Simulation summary

When O at the N position (site 2 of 4) in alpha-Ge3N4 (on 1 of 16 sublattice sites) is calculated with mBJ (remark: doubtful), the total spin moment per cell is 0.337 μB and the largest single-site spin moment (m_max) is 0.046 μB.
We ran r2SCAN on B at the Si position (next to 3 Ge and 1 Si) in Ge3Si2 (space group Cm, No. 8) (25% B-doped) and found that its cell parameter a is 19.95 angstrom, its b-axis length is 3.791 angstrom, its unit cell dimension c is 5.465 angstrom, its ⟨d⟩ from the doped site to its 4 NNs is 2.122 angstrom and its relative change in volume per atom is -8.023 %.
We ran PBE on a (11-20) slab of CdHgS2 (space group R3m, No. 160) (8.3 Å thick layer) and found that its ionization potential is 5.77 eV.
When a (001) slab of B1 ClK (12.4 Å thick layer) is calculated with PBE0@PBE, the computed lowest direct bandgap is 7.027 eV. As measured, bulk ClK (rock-salt, Fm-3m) has a band gap of 8.5 eV (approximate).
When BrCl2CsPb perovskite (space group P4/mmm, No. 123) is calculated with PW91, the directional harmonic mean hole mass ⟨1/mh*⟩⁻¹ is 0.187 m_e.
We ran PET-OMat-S (machine-learned potential) on a neutral Al-on-Rh antisite in Al3Rh (space group Pm-3m, No. 221) (32-atom supercell, Rh-rich conditions) and found that its formation energy is 3.17 eV.
We ran PBE on a (11-20) slab of AlAsInSb (space group R3m, No. 160) (4.4 Å thick layer) and found that its surface formation energy is 0.40 J m⁻².
When the (111) surface of Cs2TeI6 (space group Fm-3m) (13.4 Å film) is calculated with PBEsol, the surface formation energy is 0.06 J m⁻².
When the (001) surface of Mo4GaS8 (space group F-43m) (4.9 Å film) is calculated with PBE, the surface formation energy is 0.41 J m⁻².
When the neutral N interstitial in epsilon-FeSi-type NiSi (32-atom simulation cell) is calculated with PBEsol, the mean density of states in a window of roughly ±0.4 eV centred on EF is 0.341 states/eV per atom.
We ran PBEsol on a (11-20) slab of AsGaInN (space group R3m, No. 160) (3.6 Å thick layer) and found that its ionization potential is 5.14 eV.
When F2LaN2V (space group Imma, No. 74) is calculated with PW91, the electron effective mass is 1.91 m_e.
We ran HSE06 on a (100) slab of Ge3Si2Sn (space group Pmn21, No. 31) (H-terminated 8.1 Å slab) and found that its ionization potential is 4.95 eV.
When the neutral O interstitial in Al2GaN3 (space group Cm, No. 8) (36-atom cell, chemical potentials of the pure elements) is calculated with SevenNet-l3i5+D3(BJ) (machine-learned potential), the formation energy is 1.50 eV.
We ran r2SCAN on the (11-20) surface of RbLi2H3 (space group P-3m1) (10.0 Å film) (remark: doubtful: the cells may differ in a second way, such as a distortion that only some of them made, so their differences needn't come from the stated change) and found that its computed lowest direct bandgap is 2.827 eV.
When CuAu-type NiPt is calculated with LDA, the mean density of states in a window of roughly ±0.2 eV centred on EF is 1.862 states/eV per atom, the Fermi velocity averaged over the Fermi surface is 2.921 10⁵ m/s, the spin polarization around the Fermi energy is -20.17 % and the largest single-site spin moment (m_max) is 0.404 μB. Measurements on Ni0.5Pt0.5 (alloy, Fm-3m) find an ordered moment of 0.28 μB (for Ni, magnetic diffuse neutron scattering).
We ran PBEsol on a (110) slab of AlGaMn2 (space group Pmmm, No. 47) (13.0 Å thick layer) and found that its net magnetic moment μ is 1.29 μB/atom.
When the (101) surface of HfZrN2 (space group I41/amd) (8.1 Å film) is calculated with PBEsol, the mean density of states in a window of roughly ±0.2 eV centred on EF is 0.500 states/eV per atom.
We ran PBEsol on the (110) surface of beta-tin Si (space group I41/amd) (6.7 Å film) and found that its mean density of states in a window of roughly ±0.2 eV centred on EF is 0.446 states/eV per atom.
We ran PBEsol+D3 on a neutral Si vacancy (site 2 of 2) in α-N4Si3 (28-atom supercell, N-rich conditions) and found that its formation energy is 8.40 eV.
When Sn at the Sb position in a sheet of BiMnSbTe4 (on 1 of 4 sublattice sites) is calculated with PBE, the total spin moment per cell is 19 μB and the largest single-site spin moment (m_max) is 4.389 μB.
We ran HSE06 on hexagonal ILi and found that its computed energy gap is 5.36 eV. Experimentally, ILi (P63mc) has an optical gap of 6.12 eV (film, exciton spectrum).
When a (110) slab of half-Heusler CoSbTa (6.3 Å thick layer) is calculated with PBE, the E_vac − EF is 4.45 eV.
When a neutral O vacancy in GdH3O3 (space group P63/m) (28-atom cell, from the pure elements) is calculated with SevenNet-0 (machine-learned potential), the formation energy is 4.01 eV.